At the HSE06 level, the (100) facet of Ge2Si (No. 31) (H-terminated 4.0 Å slab) shows an electron affinity (EA) of 2.61 eV.
At the PW91 level, the (110) facet of L10 MnGa (No. 123) (9.4 Å thick layer) shows a net magnetic moment μ of 1.20 μB per atom.
At the PBEsol level, the (110) surface of TiCoCuAl (P4mm) (7.9 Å film) shows a work function φ of 4.30 eV.
In experiments on FeBr2 (P-3m1), the ordered moment is 4.4 μB (CdI2-type, for Fe). At the RPBE level, CdI2-type FeBr2 (No. 164) shows a mean density of states in a window of roughly ±0.2 eV centred on E_F of 0.858 states/eV per atom, a mean carrier speed at the Fermi energy of 1.447 10⁵ m/s, a spin polarisation near the Fermi level of -100 % and a highest spin moment of any atom of 3.401 Bohr magnetons.